Simulation summary

When the (100) face of hafnia (HfO2) (space group P4_2/nmc) (7.2 Å film) is calculated with HSE06@PBE, the calculated E_g^dir is 5.646 eV. Experiment gives bulk HfO2 (monoclinic, P21/c) a smallest direct gap of 5.61 eV (powder, 300 K, diffuse reflectance).
When a (100) surface slab of Ga5As2Sb3 (about 8 Å thick ({110} on the underlying cubic axes), with P for the outermost As) is calculated with PBEsol, the ionization potential is 4.77 eV.
We ran PBE on iron diarsenide (FeAs2) (space group Pnnm) and found that its calculated E_g^dir is 0.456 eV.
When PbSb2O6 (space group P-31m) is calculated with PBEsol, the Hill-averaged shear modulus G_H is 43.72 GPa, the Hill Young's modulus E_H is 115.1 GPa, the elastic constant C11 is 222.3 GPa, the elastic constant C12 is 118.0 GPa, the elastic constant C13 is 64.37 GPa and the elastic constant C33 is 103.4 GPa.
We ran WC on v_Si× in B2 ruthenium monosilicide (32-atom cell) and found that its near-Fermi-level density of states (DOS, window half-width ≈ 0.4 eV) is 0.278 states/eV per atom.
We ran RPBE on a (100) surface slab of Pt2GeSi (about 7 Å thick (on the ordered crystal's own axes)) and found that its calculated band-gap energy is 0.00 eV.
When Si substituting for As in zinc-blende AlAs (space group F-43m) (1 in 27) is calculated with r²SCAN, the calculated largest energy gap near the Fermi level is 1.615 eV and the calculated highest occupied to lowest unoccupied eigenvalue gap is 0.000 eV. Experimentally, undoped AlAs (F-43m) has a band gap of 2.15 eV (300 K).
We ran PET-MAD-S 1.6 (machine-learned potential) on a 2D slab of Al5InGa2Se8 and found that its enthalpy of mixing from the two-dimensional end members In3GaSe4 and Al3GaSe4 of the same structure type is -4.613 meV per atom.